## rhombohedral LaLuScAlO6 (space group R3, no. 146)
MACE-MPA-0 (machine-learned potential) results
frequency of the lowest Γ-point optical mode (negative values denote imaginary frequencies): 93.89 cm-1

## trigonal PbSi7C8 (space group P3m1, no. 156)
SevenNet-l3i5 (machine-learned potential) results
elastic stiffness constant C44: 88.75 GPa
Voigt-Reuss-Hill Poisson ratio ν_VRH: 0.272
longitudinal wave speed c_L in a polycrystal: 8.623 km/s
transverse sound velocity v_t of the polycrystalline aggregate: 4.828 km/s
Debye temperature derived from elastic moduli: 711.9 K

## triclinic In2PO5 (space group P-1, no. 2), under biaxial strain of -0.5% in the (001) plane
DFT-PBEsol results
cell volume per atom: 12 A^3/atom
experiment: unstrained In2PO5 (P-1): volume = 12.28 Å³/atom (diffraction)

## anatase-type ZrO2, under biaxial strain of -2% in the (110) plane
PET-MAD-S 1.6+D3(BJ) (machine-learned potential) results
cell volume per atom: 14 A^3/atom
experiment: unstrained ZrO2 (P21/c): volume = 11.73 Å³/atom (298 K, diffraction)

## tetragonal Ni2InBi (space group P4mm, no. 99), external pressure of 16 GPa
DFT-r2SCAN results
cell volume per atom: 16 A^3/atom

## tetragonal MnFePt6 (space group P4/mmm, no. 123)
DFT-r2SCAN results
total magnetic moment per atom: 1.2 Bohr magnetons per atom

## hexagonal MgAuGa (space group P-62m, no. 189), under biaxial strain of -2% in the (11-20) plane
DFT-r2SCAN results
DOS within ~0.2 eV of E_F: 0.272 states/eV per atom
energy difference ΔE with respect to the unstrained lattice: 6.016 meV per atom
average in-plane stress (tensile positive): -2.624 GPa

## wurtzite InN
DFT-PBEsol results
remark: doubtful
Voigt–Reuss–Hill shear modulus: 52.96 GPa
VRH-averaged elastic modulus E: 140.6 GPa
elastic stiffness constant C11: 213.3 GPa
elastic stiffness constant C12: 109.0 GPa
elastic stiffness constant C13: 89.13 GPa
elastic stiffness constant C33: 223.2 GPa
experiment: C12 = 104 GPa (wurtzite, 300 K); InN (P63mc): C11 = 225 GPa (film, grazing-incidence inelastic x-ray scattering), C13 = 108 GPa (film, grazing-incidence inelastic x-ray scattering), C33 = 265 GPa (film, grazing-incidence inelastic x-ray scattering)